Calculated properties

1. InAlPAs (Pmm2), -1.2% biaxial strain in the (001) plane: PET-MAD-S 1.6+D3(BJ) (machine-learned potential) mean atomic volume 23.6 Å³/atom
2. rutile iridium(IV) oxide, 8 GPa: vdW-DF2 mean atomic volume 11.2 Å³/atom; vs observed: IrO2 (P42/mnm) at ambient pressure: volume 10.68 Å³/atom (diffraction)
3. Pd-Ni compound PdNi₃ (Cmmm), -0.5% axial strain in the [001] direction: MACE-MPA-0 (machine-learned potential) mean atomic volume 12.2 Å³/atom
4. niobium titanium aluminum carbide NbTiAlC (P3̄m1): DFT-PBEsol mean atomic volume 14.0 Å³/atom
5. barium calcium tungsten oxide (Ba₂CaWO₆) (I4/m), (110) in-plane biaxial strain of -3%: vdW-DF mean atomic volume 15.1 Å³/atom; vs observed: unstrained Ba2CaWO6 (I4/m): volume 14.81 Å³/atom (diffraction)
6. Pb₂SeTe (P3m1): WC mean atomic volume 38.5 Å³/atom
7. cesium mercury fluoride Cs₂HgF₄ (I4/mmm), (001) in-plane biaxial strain of +1.5%: DFT (LDA) mean atomic volume 21.0 Å³/atom
8. AsGa₂P (F4̄3m): GFN1-xTB (tight binding) mean atomic volume 23.2 Å³/atom